Calculated properties

Formula, Space group, System, Theory, Remark, Result, experimental value
Sr2BiNbO6, "P4/mmm, no. 123", -, r2SCAN meta-GGA, -, calculated density 6.284 g/cm³; average nearest-neighbour interatomic distance 2.226 Å; a-axis lattice constant 4.237 Å; cell parameter along the c axis 8.435 Å; ⟨d⟩ from the Bi site to its 6 NNs 2.180 Å, -
Mg3HgZn2O6, "P3m1, no. 156", -, DFT (PBEsol), -, calculated density 5.488 g/cm³; average nearest-neighbour interatomic distance 1.988 Å; a-axis lattice constant 3.289 Å; cell parameter along the c axis 16.16 Å; ⟨d⟩ from the Hg site to its 4 NNs 2.235 Å, -
GeSc2Se2Te2, R-3m, -, DFT (PBEsol), -, calculated density 4.943 g/cm³; average nearest-neighbour interatomic distance 2.658 Å; a-axis lattice constant 3.786 Å; cell parameter along the c axis 46.75 Å; ⟨d⟩ from the Sc site to its 6 NNs 3.172 Å, -
AlBNAs, "Pmm2, no. 25", -, DFT (PBEsol), -, calculated density 4.330 g/cm³; average nearest-neighbour interatomic distance 1.816 Å; a-axis lattice constant 2.714 Å; b-axis lattice constant 3.564 Å; cell parameter along the c axis 5.024 Å; ⟨d⟩ from the As site to its 2 NNs 2.168 Å, -
demicheleite-(I) (BiSI), -, -, PBE+D3(BJ), -, calculated density 6.822 g/cm³; average nearest-neighbour interatomic distance 2.821 Å; a-axis lattice constant 8.455 Å; b-axis lattice constant 4.158 Å; cell parameter along the c axis 10.19 Å; ⟨d⟩ from the I site to its 2 NNs 3.219 Å, "density = 6.6 g/cm³ (paraelectric phase I), a = 8.513, b = 4.176, c = 10.262 Å (powder X-ray diffraction, on the paper's own axes)"
zinc-blende HfC, F-43m, -, DFT (PBE), -, calculated density 9.882 g/cm³; average nearest-neighbour interatomic distance 2.182 Å; a-axis lattice constant 5.040 Å; shortest interatomic distance involving Hf 2.182 Å, "HfC (rocksalt, Fm-3m): density = 12.3 g/cm³ (298 K)"
GeBi2Se2Te2, "I-4m2, no. 119", -, DFT (PBEsol), -, calculated density 7.129 g/cm³; average nearest-neighbour interatomic distance 2.916 Å; a-axis lattice constant 5.938 Å; cell parameter along the c axis 11.94 Å; ⟨d⟩ from the Bi site to its 6 NNs 2.983 Å, -
Li4TaIr3O8, "R-3m, no. 166", -, DFT (PBEsol), -, calculated density 9.648 g/cm³; average nearest-neighbour interatomic distance 2.068 Å; a-axis lattice constant 6.015 Å; cell parameter along the c axis 15.05 Å; ⟨d⟩ from the Ir site to its 6 NNs 2.168 Å, -
YNiO3, "Pnma, no. 62", -, DFT (PBE), -, calculated density 6.032 g/cm³; average nearest-neighbour interatomic distance 2.014 Å; a-axis lattice constant 5.568 Å; b-axis lattice constant 7.440 Å; cell parameter along the c axis 5.199 Å; ⟨d⟩ from the Ni site to its 6 NNs 1.973 Å, -
HfW2Si6, "C222, no. 21", -, r2SCAN meta-GGA, -, calculated density 9.317 g/cm³; average nearest-neighbour interatomic distance 2.549 Å; a-axis lattice constant 4.803 Å; b-axis lattice constant 8.144 Å; cell parameter along the c axis 6.513 Å; ⟨d⟩ from the W site to its 10 NNs 2.674 Å, -
chalcopyrite MgSiN2, I-42d, -, DFT (PBEsol), -, calculated density 3.146 g/cm³; average nearest-neighbour interatomic distance 1.840 Å; a-axis lattice constant 4.609 Å; cell parameter along the c axis 7.994 Å; shortest interatomic distance involving Mg 2.096 Å, "MgSiN2 (Pna21): density = 3.12 g/cm³ (X-ray density, X-ray powder diffraction)"
AuIn4, "I4/mmm, no. 139", -, DFT (PBE), -, calculated density 8.668 g/cm³; average nearest-neighbour interatomic distance 3.158 Å; a-axis lattice constant 3.449 Å; cell parameter along the c axis 21.13 Å; ⟨d⟩ from the Au site to its 8 NNs 3.008 Å, -
HfV2N3, "P-3m1, no. 164", -, DFT (PBEsol), -, calculated density 9.457 g/cm³; average nearest-neighbour interatomic distance 2.095 Å; a-axis lattice constant 3.013 Å; cell parameter along the c axis 7.202 Å; ⟨d⟩ from the V site to its 6 NNs 2.078 Å, -
cubic double perovskite Sr2CrReO6, -, -1.2% (110) biaxial strain, DFT (PBEsol), doubtful, calculated density 7.428 g/cm³; average nearest-neighbour interatomic distance 2.060 Å; minimum distance from Cr to its nearest neighbors 1.879 Å; distance from chromium to the furthest atom in its first coordination sphere 1.907 Å; strain perpendicular to the (110) plane 1.127 %, -
GeSiAs2O, "Cc, no. 9", -, DFT (PBEsol), -, calculated density 4.340 g/cm³; average nearest-neighbour interatomic distance 1.981 Å; a-axis lattice constant 10.53 Å; b-axis lattice constant 6.352 Å; cell parameter along the c axis 6.099 Å; β (conventional cell) 90.41 degrees, -
Na3SI, "Pm-3m, no. 221", geometry optimized from trigonal R32, DFT (PBE), -, calculated density 2.497 g/cm³; average nearest-neighbour interatomic distance 2.887 Å; a-axis lattice constant 5.332 Å; shortest interatomic distance involving Na 2.666 Å, -
La2Zr2O7 pyrochlore, -, -1.6% axial strain in the [001] direction, DFT (PBEsol), -, calculated density 6.180 g/cm³; average nearest-neighbour interatomic distance 2.155 Å; minimum distance from O to its nearest neighbors 2.091 Å; distance from oxygen to the furthest atom in its first coordination sphere 2.320 Å; average Poisson strain 0.471 %, unstrained La2Zr2O7 (Fd-3m): density = 5940 kg/m³
HfTaGeO6, "Imm2, no. 44", -, r2SCAN meta-GGA, -, calculated density 9.529 g/cm³; average nearest-neighbour interatomic distance 2.097 Å; a-axis lattice constant 3.518 Å; b-axis lattice constant 4.988 Å; cell parameter along the c axis 10.49 Å; ⟨d⟩ from the Ge site to its 8 NNs 2.167 Å, -
Se, "P3_121, no. 152", under an applied pressure of 4.5 GPa, DFT (PBE), -, calculated density 5.730 g/cm³; average nearest-neighbour interatomic distance 2.456 Å; shortest interatomic distance involving Se 2.456 Å, Se (granular) at ambient pressure: density = 4.8 g/cm³
TiW, "R-3m, no. 166", -, r2SCAN meta-GGA, -, calculated density 11.66 g/cm³; average nearest-neighbour interatomic distance 2.848 Å; a-axis lattice constant 2.848 Å; cell parameter along the c axis 14.09 Å; shortest interatomic distance involving W 2.848 Å, -
LuInGa2O6, "P-3m1, no. 164", -, DFT (PBEsol), -, calculated density 7.490 g/cm³; average nearest-neighbour interatomic distance 1.988 Å; a-axis lattice constant 3.372 Å; cell parameter along the c axis 11.82 Å; ⟨d⟩ from the Lu site to its 6 NNs 2.193 Å, -
BiPd, "P6_3/mmc, no. 194", -, DFT (PBE), -, calculated density 11.29 g/cm³; average nearest-neighbour interatomic distance 2.875 Å; a-axis lattice constant 4.318 Å; cell parameter along the c axis 5.744 Å; shortest interatomic distance involving Pd 2.872 Å, "density = 11.88 g/cm³ (sobolevskite, X-ray density), a = 4.23, c = 5.69 Å (sobolevskite)"
Nd2HgGeO6, P4/mmm, -, DFT (PBEsol), -, calculated density 8.305 g/cm³; average nearest-neighbour interatomic distance 2.092 Å; a-axis lattice constant 4.003 Å; cell parameter along the c axis 8.207 Å; ⟨d⟩ from the Ge site to its 2 NNs 1.769 Å, -
Hg3Ag3P2, "Pmmm, no. 47", -, DFT (PBEsol), -, calculated density 8.001 g/cm³; average nearest-neighbour interatomic distance 2.540 Å; a-axis lattice constant 4.160 Å; b-axis lattice constant 4.944 Å; cell parameter along the c axis 9.965 Å; mean distance between the Hg site and its first-shell neighbors 2.871 Å, -